MoCo2B4 (Immm): calculated and measured properties

### Young's modulus
| source | value | notes |
|---|---|---|
| measured | 420 GPa | nanoindentation |
| DFT (r2SCAN) | 494 GPa | calculated |
| DFT-PBE | 456 GPa | calculated |

### Volume
| source | value | notes |
|---|---|---|
| measured | 8.34 Å³/atom | diffraction |
| DFT (LDA) | 7.863 Å³/atom | calculated |
| PET-OMat-S (machine-learned potential) | 8.234 Å³/atom | calculated |
| vdW-DF-cx | 8.161 Å³/atom | calculated |
| MACE-MPA-0 (machine-learned potential) | 8.186 Å³/atom | calculated |
| optB88-vdW | 8.278 Å³/atom | calculated |
| PET-MAD-S 1.6 (machine-learned potential) | 8.044 Å³/atom | calculated |
| SevenNet-0 (machine-learned potential) | 8.29 Å³/atom | calculated |
| hybrid DFT (HSE06) | 7.969 Å³/atom | calculated |
| BEEF-vdW | 8.261 Å³/atom | calculated |
| DFT-PBEsol | 8.042 Å³/atom | calculated |
| r²SCAN+rVV10 | 8.065 Å³/atom | calculated |
| DFT-PBE | 8.238 Å³/atom | calculated |
| SevenNet-l3i5 (machine-learned potential) | 8.277 Å³/atom | calculated |
| DFT (r2SCAN) | 8.102 Å³/atom | calculated |